DFT results

Calculations on calcite calcium carbonate (R-3c, No. 167) with AM05 yield an aggregate shear modulus of 32.4 GPa, a Young's modulus (isotropic average) of 85.0 GPa, a ν_iso of 0.313, a second-order elastic constant C11 of 149 GPa, a second-order elastic constant C12 of 58.3 GPa and a second-order elastic constant C13 of 53.4 GPa. In experiments on CaCO3 (R-3c), the shear modulus is 32 GPa (calcite, 298 K, polycrystalline average), the Young's modulus is 88.3 GPa (polycrystal, 298 K, pressed powder compact, extrapolated to zero porosity, four-point beam flexure), the Poisson's ratio is 0.316 (calcite, 298 K, Hill average of single-crystal stiffnesses, ultrasonic pulse), the C11 is 148.06 GPa (calcite, single crystal, 300 K), the C12 is 54.2 GPa (calcite, single crystal) and the C13 is 53.4 GPa (calcite, single crystal, 298 K). Calculations on hcp Y (P63/mmc) with PBE0 yield an aggregate shear modulus of 33.3 GPa, a Young's modulus (isotropic average) of 79.7 GPa, a ν_iso of 0.197, a second-order elastic constant C11 of 89.3 GPa, a second-order elastic constant C12 of 30.6 GPa and a second-order elastic constant C13 of 13.0 GPa. In experiments on it, the shear modulus is 25.8 GPa (hcp), the Young's modulus is 66.3 GPa (α), the Poisson's ratio is 0.243 (298 K), the C11 is 77.9 GPa (hexagonal, single crystal, 298 K, adiabatic), the C12 is 28.5 GPa (single crystal, 300 K) and the C13 is 21 GPa (hcp, single crystal, 300 K). With PBE+D3, we obtain for BaV₆O₁₁ (P6₃/mmc, No. 194) an aggregate shear modulus of 88.0 GPa, a Young's modulus (isotropic average) of 228 GPa and a ν_iso of 0.295. Calculations on rock-salt lead monotelluride (Fm-3m, No. 225) with r2SCAN+D3 yield an aggregate shear modulus of 27.5 GPa, a Young's modulus (isotropic average) of 68.1 GPa, a ν_iso of 0.239, a second-order elastic constant C11 of 123 GPa, a second-order elastic constant C12 of 3.9 GPa and a second-order elastic constant C13 of 3.9 GPa. In the lab, it shows a shear modulus of 21.1 GPa (300 K, from measured sound speeds, ultrasonic pulse-echo), a Young's modulus of 54.1 GPa (300 K, ultrasonic pulse-echo), a Poisson's ratio of 0.26, a C11 of 105.3 GPa (altaite, 298 K) and a C12 of 7.64 GPa (altaite, 298 K). With LAK, we obtain for chalcopyrite zinc tin diarsenide an aggregate shear modulus of 35.9 GPa, a Young's modulus (isotropic average) of 88.9 GPa, a ν_iso of 0.239, a second-order elastic constant C11 of 88.0 GPa, a second-order elastic constant C12 of 40.0 GPa and a second-order elastic constant C13 of 40.5 GPa. In experiments on it, the Young's modulus is 98 GPa. Calculations on NaCl-type strontium monoselenide with r2SCAN+D4 yield an aggregate shear modulus of 30.5 GPa, a Young's modulus (isotropic average) of 74.9 GPa, a ν_iso of 0.227, a second-order elastic constant C11 of 107 GPa, a second-order elastic constant C12 of 15.2 GPa and a second-order elastic constant C13 of 15.2 GPa. With revPBE+D3, we obtain for europium orthophosphate (P2₁/c, No. 14) an aggregate shear modulus of 51.8 GPa, a Young's modulus (isotropic average) of 132 GPa, a ν_iso of 0.277, a second-order elastic constant C11 of 211 GPa, a second-order elastic constant C12 of 51.6 GPa and a second-order elastic constant C13 of 58.9 GPa. When EuPO4 (P21/c) is measured, the shear modulus is 62 GPa (polycrystal) and the Young's modulus is 158 GPa (monazite). With revPBE, we obtain for rock-salt sodium iodide an aggregate shear modulus of 7.11 GPa, a Young's modulus (isotropic average) of 17.9 GPa, a ν_iso of 0.258, a second-order elastic constant C11 of 22.6 GPa, a second-order elastic constant C12 of 7.2 GPa and a second-order elastic constant C13 of 7.2 GPa. As measured, it has a shear modulus of 8.59 GPa (NaCl structure, polycrystal, 298 K, Voigt-Reuss-Hill average of single-crystal constants, from single-crystal elastic constants), a Young's modulus of 22 GPa, a Poisson's ratio of 0.28, a C11 of 30.35 GPa (NaCl type, single crystal, 298 K) and a C12 of 9 GPa (cubic, single crystal, 298 K). With rVV10, we obtain for B1 lead monoselenide an aggregate shear modulus of 27.3 GPa, a Young's modulus (isotropic average) of 69.0 GPa, a ν_iso of 0.265, a second-order elastic constant C11 of 121 GPa, a second-order elastic constant C12 of 12.7 GPa and a second-order elastic constant C13 of 12.7 GPa. In experiments on PbSe (Fm-3m), the shear modulus is 25.3 GPa (300 K, ultrasonic pulse-echo), the Young's modulus is 66.9 GPa (clausthalite), the Poisson's ratio is 0.27 (polycrystal, PECS sintered), the C11 is 117.8 GPa (cubic, single crystal, 298 K) and the C12 is 19.3 GPa (300 K). With LAK, we obtain for inverse spinel NiFe2O4 (Imma) an aggregate shear modulus of 75.3 GPa, a Young's modulus (isotropic average) of 199 GPa and a ν_iso of 0.323. When NiFe2O4 (Fd-3m) is measured, the Young's modulus is 180 GPa and the Poisson's ratio is 0.327 (polycrystal, 298 K). When NiFe2O4 (trevorite, Fd-3m) is measured, the shear modulus is 71.3 GPa (ultrasonic). Calculations on cubic SrF2 (Fm-3m) with PBEsol yield an aggregate shear modulus of 34.6 GPa, a Young's modulus (isotropic average) of 89.7 GPa, a ν_iso of 0.295, a second-order elastic constant C11 of 126 GPa, a second-order elastic constant C12 of 46.5 GPa and a second-order elastic constant C13 of 46.5 GPa. As measured, it has a shear modulus of 34.6 GPa (fluorite, single crystal), a Young's modulus of 85 GPa (single crystal), a Poisson's ratio of 0.29, a C11 of 124 GPa (single crystal) and a C12 of 43.05 GPa (fluorite, single crystal, 300 K, ultrasonic). Calculations on Na₃Li(SO₄)₂·6H₂O (R3c, No. 161) with AM05 yield an aggregate shear modulus of 14.9 GPa, a Young's modulus (isotropic average) of 37.8 GPa, a ν_iso of 0.271, a second-order elastic constant C11 of 50.1 GPa, a second-order elastic constant C12 of 18.8 GPa and a second-order elastic constant C13 of 15.5 GPa. Calculations on lithium calcium aluminium fluoride (P-31c, No. 163) with PBE yield an aggregate shear modulus of 35.3 GPa, a Young's modulus (isotropic average) of 89.8 GPa, a ν_iso of 0.272, a second-order elastic constant C11 of 111 GPa, a second-order elastic constant C12 of 39.9 GPa and a second-order elastic constant C13 of 46.7 GPa. As measured, it has a Young's modulus of 110 GPa (single crystal). Calculations on blue gold (AuIn₂) with HSE06+D3 yield an aggregate shear modulus of 27.6 GPa, a Young's modulus (isotropic average) of 74.6 GPa, a ν_iso of 0.352, a second-order elastic constant C11 of 115 GPa, a second-order elastic constant C12 of 68.5 GPa and a second-order elastic constant C13 of 68.5 GPa. With revPBE, we obtain for rhenium tetraboride (P6₃/mmc, No. 194) an aggregate shear modulus of 218 GPa, a Young's modulus (isotropic average) of 528 GPa, a ν_iso of 0.209, a second-order elastic constant C11 of 554 GPa, a second-order elastic constant C12 of 120 GPa and a second-order elastic constant C13 of 118 GPa. With PBE+D3, we obtain for zircon-type holmium vanadate an aggregate shear modulus of 52.0 GPa, a Young's modulus (isotropic average) of 139 GPa, a ν_iso of 0.334, a second-order elastic constant C11 of 255 GPa, a second-order elastic constant C12 of 50.4 GPa and a second-order elastic constant C13 of 86.9 GPa. In experiments on it, the C11 is 246.4 GPa.